{"compound": "Sc2MnSe4", "space_group": "Fd-3m", "method": "PBE", "atomic volume [A^3/atom]": 24.7}
{"compound": "diamond-cubic Ge", "space_group": "Fd-3m", "method": "LDA", "atomic volume [A^3/atom]": 22.3, "experimental value": "volume = 22.63 Å³/atom (diffraction)"}
{"compound": "Ga2HgTe4", "space_group": "I-4", "method": "WC", "atomic volume [A^3/atom]": 31.3}
{"compound": "RbC8", "space_group": "P6/mmm", "system": "+1% uniaxial strain along [0001]", "method": "LDA", "atomic volume [A^3/atom]": 13.0}
{"compound": "cubic O3PbTi", "space_group": "Pm-3m", "method": "PBEsol", "atomic volume [A^3/atom]": 12.1, "experimental value": "O3PbTi (P4mm): volume = 12.62 Å³/atom (298 K, diffraction)"}
{"compound": "In2O4Zn", "space_group": "Pnma", "system": "pressurized to 6 GPa", "method": "PBEsol", "atomic volume [A^3/atom]": 12.2}
{"compound": "AlO4Sb", "space_group": "P3121", "method": "SevenNet-l3i5 (machine-learned potential)", "atomic volume [A^3/atom]": 16.1}
{"compound": "AuAg3Sn4", "space_group": "Pmma", "method": "r2SCAN", "atomic volume [A^3/atom]": 23.1}
{"compound": "MoSeTe", "space_group": "P3m1", "system": "(0001) in-plane biaxial strain of -1.5%", "method": "PET-OMat-S+D3(BJ) (machine-learned potential)", "atomic volume [A^3/atom]": 21.4}
{"compound": "A15 GeNb3", "space_group": "Pm-3n", "method": "r2SCAN", "atomic volume [A^3/atom]": 17.0, "experimental value": "volume = 17.25 Å³/atom (diffraction)"}
{"compound": "CdHgTe2", "space_group": "P3m1", "system": "25% unlike-species pairs, P3m1 ordering", "method": "PET-MAD-S 1.6 (machine-learned potential)", "atomic volume [A^3/atom]": 35.4}
{"compound": "NaNbS3", "space_group": "R3c", "method": "PBEsol", "atomic volume [A^3/atom]": 21.0}
{"compound": "As6Re4S3", "space_group": "R3m", "system": "uniaxial strain ε = +1% along [11-20]", "method": "MACE-MPA-0 (machine-learned potential)", "atomic volume [A^3/atom]": 19.5}
{"compound": "Ba2O9SrTi3", "space_group": "Amm2", "system": "uniaxial strain ε = -2.25% along [100]", "method": "PBE", "atomic volume [A^3/atom]": 13.1}
{"compound": "BaCaO6Ti2", "space_group": "P4/mmm", "method": "rigid-ion Morse (force field)", "atomic volume [A^3/atom]": 12.1}
{"compound": "Co3Fe5Ni2", "space_group": "Cmmm", "system": "(001) in-plane biaxial strain of -1%", "method": "SevenNet-l3i5 (machine-learned potential)", "atomic volume [A^3/atom]": 11.2}
{"compound": "AlMo2N4W", "space_group": "Cm", "system": "(001) in-plane biaxial strain of +1.5%", "method": "PBE", "atomic volume [A^3/atom]": 12.8}
{"compound": "NiS", "space_group": "Fm-3m", "method": "revPBE", "atomic volume [A^3/atom]": 13.4, "experimental value": "NiS (R3m): volume = 13.96 Å³/atom (diffraction)"}
{"compound": "rutile GeO2", "system": "uniaxial strain ε = +1.5% along [110]", "method": "rigid-ion Morse (force field)", "atomic volume [A^3/atom]": 9.5, "experimental value": "unstrained GeO2 (P42/mnm): volume = 9.20 Å³/atom (diffraction)"}
{"compound": "Mg2O3Zn", "space_group": "P-6m2", "method": "PBE", "atomic volume [A^3/atom]": 11.5}
{"compound": "MnNi3Pt3Ru", "space_group": "P4mm", "system": "(001) in-plane biaxial strain of +2%", "method": "PBE", "atomic volume [A^3/atom]": 13.7}
{"compound": "spinel Cr2MnS4", "method": "PBE", "remark": "not the ground state", "atomic volume [A^3/atom]": 18.5, "experimental value": "volume = 18.45 Å³/atom (diffraction)"}
{"compound": "BaHfLa2O6", "space_group": "P4/mmm", "method": "PBEsol", "atomic volume [A^3/atom]": 16.8}
{"compound": "IrO4W", "space_group": "Pmmm", "system": "uniaxial strain ε = +0.5% along [100]", "method": "MACE-MPA-0 (machine-learned potential)", "remark": "doubtful: it relaxed to a cell whose proportions differ from the given one's by over 8%", "atomic volume [A^3/atom]": 11.7}